First-principles data

CsSmCdSe3 (space group Cmcm)
functional: revPBE+D3
cell volume per atom: 31.6 Å³/atom
measured: volume 31.66 Å³/atom (153 K, diffraction)

GdN (space group Fm-3m)
functional: optB88-vdW
cell volume per atom: 15.4 Å³/atom
measured: volume 15.62 Å³/atom (diffraction)

OsGe2 (space group C2/m)
functional: MS2
cell volume per atom: 15.3 Å³/atom

Pb3Bi(PO4)3 (space group Cc)
functional: HSE06+D3
cell volume per atom: 14.5 Å³/atom

K3CdB5O10 (space group P21/c)
functional: DFT-PBEsol
remark: it relaxed far from the starting structure
cell volume per atom: 14.2 Å³/atom
measured: volume 13.75 Å³/atom (296 K, diffraction)

V2AlC MAX phase (space group P63/mmc)
functional: DFT (LDA)
cell volume per atom: 11.4 Å³/atom

o-LiBH4
functional: RPBE
remark: it relaxed far from the starting structure
cell volume per atom: 9.8 Å³/atom

Magnéli phase V4O7
functional: BLYP
cell volume per atom: 10.5 Å³/atom
measured: volume 10.04 Å³/atom (diffraction)

Na2Ta4O11 (space group R-3c)
functional: r²SCAN+D4
cell volume per atom: 12.0 Å³/atom
measured: volume 11.92 Å³/atom (293 K, diffraction)

alpha-Ag3VO4
functional: PBE+U
cell volume per atom: 15.4 Å³/atom
measured: volume 14.58 Å³/atom (100 K, diffraction)

BeTe (space group F-43m)
functional: rVV10
cell volume per atom: 23.1 Å³/atom

Heusler Cu2NiSn
functional: OFR2
cell volume per atom: 13.3 Å³/atom
measured: volume 13.26 Å³/atom (diffraction)

hardystonite (Ca2ZnSi2O7)
functional: r²SCAN0
cell volume per atom: 12.5 Å³/atom
measured: volume 12.80 Å³/atom (diffraction)

PbO (space group P4/nmm)
functional: DFT-HSE06
cell volume per atom: 22.3 Å³/atom
measured: volume 19.83 Å³/atom (295 K, diffraction)

Tl2SeO4 (space group Pnma)
functional: HSE06+D3
remark: D3 may have made this false
cell volume per atom: 20.6 Å³/atom
measured: volume 18.84 Å³/atom (291 K, diffraction)

CaGeO3 perovskite (space group Pnma)
functional: BEEF-vdW
cell volume per atom: 10.9 Å³/atom
measured: volume 10.32 Å³/atom (diffraction)